DFT-LDA run on Sr6SiGeO2 (Imm2) (remark: doubtful: it includes the strain energy of another functional's geometry) finished: formation energy = -1.5 eV per atom
PBEsol+D3 run on InAl3P2As2 (Pmm2), -0.8% uniaxial strain along [100] finished: electron effective mass = 0.32 electron masses
LAK run on Co7Ni intermetallic (Pmm2), +1.5% biaxial strain in the (001) plane finished: magnetic moment = 1.7 μB per atom
GGA-PBE run on MgRu6As2P2 (Amm2), -1% biaxial strain in the (001) plane finished: density of states within about 0.4 eV of the Fermi level = 0.623 states/eV per atom, energy relative to the unstrained cell = 3.175 meV/atom, mean in-plane stress, positive in tension = -3.298 GPa
GW (G0W0@PBE) run on HfTiSe4 (P21/m), P21/m order with 50% unlike pairs finished: calculated band gap = 0.9 eV
PET-OMAD-S (machine-learned potential) run on TiMoN2 (R-3m) finished: bulk modulus = 296 GPa
GGA-PBEsol run on CaF2-type cobalt disilicide, -1% biaxial strain in the (001) plane finished: lowest optical phonon at the zone centre (negative if imaginary) = 331.3 cm⁻¹
GGA-PBEsol run on RuCu2Al intermetallic (Fm-3m), on the lattice of ZrCu2Al (remark: without LO-TO splitting) finished: highest zone-center phonon = 191 cm⁻¹
GGA-PBEsol run on CaZrO2Se (P4/mmm) finished: elastic constant C33 = 157.5 GPa, elastic constant C44 = 27.86 GPa, Poisson's ratio (Hill average) = 0.272, longitudinal speed of sound in a polycrystal = 6.505 km/s, transverse speed of sound in a polycrystal = 3.643 km/s, elastic Debye temperature = 460.2 K
SevenNet-l3i5 (machine-learned potential) run on scandium gallium aluminum oxide (Sc2GaAlO6) (P-6m2), -1.5% uniaxial strain along [1-100] finished: volume = 11 Å³ per atom
rev-vdW-DF2 run on TaNbAl10 (P312), +2.25% biaxial strain in the (0001) plane (remark: doubtful) finished: density of states within about 0.4 eV of the Fermi level = 0.450 states/eV per atom
MACE-MPA-0 (machine-learned potential) run on ordered NbAs0.125P0.875 (C2), +1.5% uniaxial strain along [100], other dimensions held finished: energy relative to the unstrained cell = 4.174 meV/atom, uniaxial stress, positive in tension = 5.491 GPa
revTPSS run on CsCl-type BeCo finished: density of states within about 0.2 eV of the Fermi level = 0.888 states/eV per atom, mean Fermi velocity = 3.676 10⁵ m/s, spin polarisation near the Fermi level = -55.87 %, largest spin moment on one atom = 0.388 μB
r²SCAN run on AuNaTe4 (P2/c) finished: electron effective mass = 0.36 electron masses
r2SCAN+D3(BJ) run on cadmium tin copper selenide (CdSnCu2Se4) (C2) finished: density of states within about 0.4 eV of the Fermi level = 0.443 states/eV per atom
revTPSS run on CoCrO4 (cobalt(II) chromate) (Pnma), +4.5% shear strain between [001] and [100] (remark: doubtful) finished: energy relative to the unstrained cell = 3.643 meV/atom, shear stress = 2.410 GPa
WC run on strontium zirconium molybdenum oxide (Sr3ZrMoO7) (I4mm), on the lattice of Sr3TiMoO7 finished: density of states within about 0.4 eV of the Fermi level = 0.220 states/eV per atom
GGA-PBE run on klockmannite copper monoselenide, +3% biaxial strain in the (0001) plane finished: volume = 22 Å³ per atom; vs experimental value: unstrained CuSe (P63/mmc): volume = 19.31 Å³/atom (diffraction)
PET-OMAD-S (machine-learned potential) run on cubic strontium stannate (Pm-3m) (remark: without LO-TO splitting) finished: highest zone-center phonon = 690 cm⁻¹
GGA-PBE run on ordered Sn0.25Si0.75 (P3m1) finished: elastic constant C44 = 36.28 GPa
PET-OMat-S (machine-learned potential) run on Co2IrAl intermetallic (Immm) finished: formation energy = -0.3 eV per atom
HSEsol run on Si3Sb4 (P31c) finished: calculated band gap = 0.0 eV
PET-OMat-S (machine-learned potential) run on hafnium zirconium molybdenum nitride (HfZrMoN3) (P-3m1) finished: bulk modulus = 257 GPa
CHGNet 0.3.0 (machine-learned potential) run on AsTe (Fm-3m), +0.8% uniaxial strain along [111] finished: volume = 26 Å³ per atom